Benchmark for La10Si8O3 (P6/mmm)

Volume: lab: 23.25 Å³/atom (298 K, diffraction) | calculated: r²SCAN+rVV10 23.04 Å³/atom; r2SCAN 23.27 Å³/atom